We ran LAK on α-NiS (space group P63/mmc) (remark: in its own antiferromagnetic order) and found that its magnetization M is 0.00 Bohr magnetons per atom.
When Cd4As2I3 (space group Pa-3) is calculated with rev-vdW-DF2, the heat of formation is -0.34 eV/atom.
When cubic BaSnO3 (space group Pm-3m) (on the r2SCAN structure) is calculated with r²SCAN with independent particles and HSE06's gap, the high-frequency dielectric constant ε$_{∞}$ is 4.01. As measured, it has an electronic permittivity of 4.3 (cubic perovskite, single crystal, 300 K, spectroscopic ellipsometry).
We ran DFT (PBE) on CdCl2-type cobalt chloride and found that its heat of formation is -0.61 eV/atom. In experiments on it, the formation enthalpy is -312.5 kJ/mol (hexagonal, 298 K).
When cubic NbRh$_{3}$ (space group Pm-3m) is calculated with vdW-DF2, the heat of formation is -0.50 eV/atom.
We ran BEEF-vdW on zinc-blende InP (space group F-43m) and found that its B$_{0}$ is 58 GPa. In the lab, it shows a bulk modulus of 71 GPa (from measured elastic constants).
We ran r²SCAN+U on kamiokite (Fe$_{2}$Mo$_{3}$O$_{8}$) and found that its heat of formation is -1.78 eV/atom.
When monoclinic phosphorus pentaselenide (space group P2$_{1}$/c) is calculated with r²SCAN+D4, the heat of formation is -0.03 eV/atom.